Simulation summary

Ba4Ru3O10 (space group Cmce) was studied in HSEsol, where its atomic volume equals 14.2 Å3/atom.

monoclinic NaCeP2Se6 (space group P2_1/c, monoclinic) was studied in r2SCAN meta-GGA, where its atomic volume equals 26.0 Å3/atom. When it is measured, the volume is 25.52 Å³/atom (293 K, diffraction).

Within revPBE, monoclinic Ba2V4Te3O18 (space group C2/c, monoclinic) (remark: it relaxed far from the starting structure) is found to have an atomic volume of 17.7 Å3/atom. When it is measured, the volume is 15.09 Å³/atom (293 K, diffraction).

Within HSEsol, scheelite-type KIO4 is found to have an atomic volume of 16.8 Å3/atom. In experiments on it, the volume is 17.49 Å³/atom (diffraction).

Within optB88-vdW, TaMn2 (space group P63/mmc) is found to have an atomic volume of 13.1 Å3/atom. Experiment gives TaMn2 (P63/mmc) a volume of 13.26 Å³/atom (diffraction).

Within PBE0, orthorhombic KH3Se2O6 (space group Pbcn, orthorhombic) is found to have an atomic volume of 14.3 Å3/atom.

B2 LuIr (space group Pm-3m) was studied in vdW-DF2, where its atomic volume equals 20.5 Å3/atom. As measured, it has a volume of 18.46 Å³/atom (diffraction).

Within PBE+D3, orthorhombic SbSBr (space group Pnma, orthorhombic) is found to have an atomic volume of 26.1 Å3/atom. Experimentally, it has a volume of 26.01 Å³/atom (diffraction).

Within r2SCAN+D4, CsCl-type FeAl is found to have an atomic volume of 12.4 Å3/atom. Experimentally, FeAl (Pm-3m) has a volume of 12.32 Å³/atom (diffraction).

Within r2SCAN meta-GGA, orthorhombic SiP is found to have an atomic volume of 21.8 Å3/atom. Measurements on it find a volume of 20.64 Å³/atom (293 K, diffraction).

Nb2C (space group Pnma) was studied in r2SCAN meta-GGA, where its atomic volume equals 14.1 Å3/atom.

Within LAK, orthorhombic Rb3Ti3O(PO4)3(P2O7) (space group Pca2_1, orthorhombic) is found to have an atomic volume of 13.8 Å3/atom.